revTPSS run on iron trigallide (FeGa3) (P42/mnm) finished: longitudinal sound velocity = 5.59 km s⁻¹, transverse elastic wave velocity = 3.26 km s⁻¹, Debye temp. = 431 K; vs experiment: Debye temperature 382 K (single crystal, calorimetric, T^3 term of heat capacity below 3 K)
PBE run on CoSn-type RhPb finished: lattice parameter a = 5.754 angstrom, c-axis lattice parameter = 4.522 angstrom; vs experiment: a = 5.678, c = 4.428 Å (diffraction)
rev-vdW-DF2 run on Y5Pb3 (P63/mcm) finished: ΔEf = -0.63 eV atom⁻¹; vs experiment: formation enthalpy -518.4 kJ/mol, or -0.6716 eV/atom (high-temperature direct synthesis calorimetry)
MS2 run on rhenium monosilicide (ReSi) (P213) finished: lattice parameter a = 4.751 angstrom; vs experiment: a = 4.775 Å (FeSi type)
BEEF-vdW run on α-Zr (P63/mmc) finished: C33 = 167 GPa, C44 = 27.7 GPa, C66 = 44.0 GPa; vs experiment: C33 164.8 GPa (hcp, single crystal, 298 K), C44 32 GPa (hcp, single crystal, 298 K), C66 35.3 GPa (α, single crystal, 298 K)
r²SCAN+D3 run on chromium germanium carbide MAX phase finished: mean atomic volume = 11.6 Å3/atom
RPBE run on η-carbide-type Ti4Ni2O finished: Ti spin moment = 0.18 μ_B, Ni spin moment = 0.09 μ_B
LAK run on chalcopyrite zinc tin diarsenide finished: lattice parameter a = 5.975 angstrom, c-axis lattice parameter = 11.985 angstrom; vs experiment: a = 5.851, c = 11.704 Å (chalcopyrite, 298 K)
PBE run on rocksalt hafnium monocarbide finished: ΔEf = -0.92 eV atom⁻¹; vs experiment: formation enthalpy -230.3 kJ/mol (B1, 298 K)
optB86b-vdW run on TaCl5 (C2/m) finished: lattice parameter a = 18.319 angstrom, b = 17.776 angstrom, c-axis lattice parameter = 5.813 angstrom, β = 90.50 °
rVV10 run on LiGdF4 (I41/a) finished: mean atomic volume = 12.7 Å3/atom
HSE06 run on green phase BaTm2CuO5 finished: lattice parameter a = 12.002 angstrom, b = 5.588 angstrom, c-axis lattice parameter = 7.057 angstrom; vs experiment: a = 12.095, b = 5.6, c = 7.06 Å (diffraction, on the paper's own axes)
B3LYP run on PbF2 (Fm-3m) finished: ΔEf = -2.56 eV atom⁻¹; vs experiment: formation enthalpy -675.99 kJ/mol (β, 298.15 K)
rVV10 run on karelianite (vanadium trioxide) finished: longitudinal sound velocity = 8.19 km s⁻¹, transverse elastic wave velocity = 4.35 km s⁻¹, Debye temp. = 666 K; vs experiment: longitudinal speed of sound 7.517 km/s (α-Al2O3 type (trigonal), single crystal, 273 K, Hill average, ultrasonic pulse), transverse speed of sound 4.058 km/s (α-Al2O3 type (trigonal), single crystal, 273 K, Hill average, ultrasonic pulse), Debye temperature 580 K
r2SCAN run on Co3Al2Si3O12 garnet finished: mean atomic volume = 9.4 Å3/atom; vs experiment: volume 9.41 Å³/atom (diffraction)
r2SCAN run on tantalum nickel sulfide (Ta2NiS5) (Cmcm) finished: mean atomic volume = 20.9 Å3/atom
r²SCAN+rVV10 run on filled skutterudite PrFe4P12 finished: mean atomic volume = 13.8 Å3/atom; vs experiment: volume 14.03 Å³/atom (diffraction)
PBE0 run on trilithium nitride (Li3N) (P6/mmm) finished: computed energy band gap = 2.71 eV; vs experiment: band gap 2.18 eV (hexagonal alpha-Li3N, single crystal, optical measurement)
HSE06 run on antifluorite dipotassium sulfide finished: ΔEf = -1.15 eV atom⁻¹; vs experiment: formation enthalpy -380.6 kJ/mol (powder, 298.15 K, National Bureau of Standards selected value from evaluated thermochemical measurements)
HSE06 run on paraelectric antimony sulfide iodide (Pnma), using the r2SCAN-rVV10 relaxed structure (remark: on the structure from r²SCAN+rVV10) finished: optical dielectric constant = 8.69; vs experiment: SbSI (phase not stated): electronic permittivity 10 (along c, 295 K)
B3LYP run on LuCd4O(BO3)3 (Cm) finished: ΔEf = -2.22 eV atom⁻¹
B3LYP run on CsSbSe2 (P21/c), using the r2SCAN-rVV10 relaxed structure finished: computed energy band gap = 2.31 eV
r2SCAN run on B2 YMg (Pm-3m) finished: compression modulus = 44 GPa; vs experiment: bulk modulus 42 GPa (Voigt average from measured stiffnesses)
SCAN run on Ti2AlC MAX phase finished: G (polycrystalline average) = 124 GPa, effective isotropic Young modulus Y = 290 GPa, Poisson's ratio (polycrystalline average) = 0.171, C11 = 329 GPa, C12 = 65.9 GPa, C13 = 61.5 GPa; vs experiment: shear modulus 118.8 GPa (polycrystal, 298 K, resonant ultrasound spectroscopy), Young's modulus 277 GPa (MAX phase), Poisson's ratio 0.19 (polycrystal, ultrasonic speeds of sound)
PBE0 run on Heusler Ru2HfSn finished: lattice parameter a = 6.386 angstrom
HSEsol run on SbF3 (Ama2) finished: mean atomic volume = 16.4 Å3/atom; vs experiment: volume 16.76 Å³/atom (diffraction)
r²SCANh run on sodium bromate (NaBrO3) (P213) finished: C33 = 63.3 GPa, C44 = 17.3 GPa, C66 = 17.3 GPa; vs experiment: C44 15.1 GPa (single crystal, 298 K, ultrasonic)
r²SCAN+D3 run on spinel cadmium indium oxide (Fd-3m) finished: mean atomic volume = 13.8 Å3/atom; vs experiment: volume 13.75 Å³/atom (diffraction)
LAK run on NaCl-type ytterbium monotelluride (remark: the same as without the splitting, since it is a metal in LAK) finished: frequency of the highest optical mode at Γ with LO–TO splitting = 107 cm⁻¹; vs experiment: zone-centre LO phonon 145 cm⁻¹ (IR)
r2SCAN run on wulfenite (lead(II) molybdate) finished: G (polycrystalline average) = 26.5 GPa, effective isotropic Young modulus Y = 71.1 GPa, Poisson's ratio (polycrystalline average) = 0.342, C12 = 70.5 GPa, C13 = 54.3 GPa, C33 = 98.2 GPa; vs experiment: shear modulus 24.5 GPa (wulfenite, single crystal, 298 K, isotropic average), Young's modulus 66 GPa, Poisson's ratio 0.35, C12 68.3 GPa (single crystal), C13 52.8 GPa (single crystal), C33 95 GPa (wulfenite, single crystal, 298 K)
optB88-vdW run on antimony arsenide (SbAs) (R3m) finished: lattice parameter a = 4.104 angstrom, c-axis lattice parameter = 11.152 angstrom; vs experiment: a = 4.066, c = 10.889 Å (single crystal, 295 K, single-crystal X-ray diffraction)
r²SCAN+D3 run on BaMn2Sb2 (I4/mmm) (remark: D3 may have made this false) finished: Mn spin moment = 4.12 μ_B; vs experiment: ordered moment 3.83 μB (tetragonal ThCr2Si2-type, single crystal, for Mn, 6 K, single-crystal neutron diffraction)